Cs2Sn2Br3I3 (Pmmm) (-0.75% biaxial strain in the (001) plane) was studied in MACE-MPA-0+D3(BJ) (machine-learned potential), where its V/N equals 42.7 Å³ per atom.
monoclinic YNbO4 (yttrium niobium oxide) (P21/c) (-1.5% biaxial strain in the (100) plane) was studied in PET-OMAD-S (machine-learned potential), where its V/N equals 12.8 Å³ per atom. In experiments on unstrained YNbO4 (C2/c), the volume is 12.22 Å³/atom (diffraction).
cubic intermetallic AlCu (Pm-3m) was studied in EAM (force field), where its V/N equals 14.0 Å³ per atom. Experimentally, AlCu (C2/m) has a volume of 14.03 Å³/atom (diffraction).
Within PBE+D3(BJ), orthorhombic LaBiN2Br2 (Pmm2) is found to have a V/N of 25.6 Å³ per atom.
Within MACE-MPA-0 (machine-learned potential), MnFePtPd (Cmmm) is found to have a V/N of 14.6 Å³ per atom.
cubic Heusler Mn3Ge was studied in MACE-MPA-0 (machine-learned potential), where its V/N equals 12.0 Å³ per atom.
Within GFN1-xTB (tight binding), rock-salt PbTe (-0.5% biaxial strain in the (110) plane) is found to have a V/N of 30.0 Å³ per atom. In the lab, unstrained PbTe (Fm-3m) shows a volume of 33.60 Å³/atom (diffraction).
tetragonal In2Sc5N7 (indium scandium nitride) (I-4m2) was studied in MACE-MPA-0 (machine-learned potential), where its V/N equals 15.1 Å³ per atom.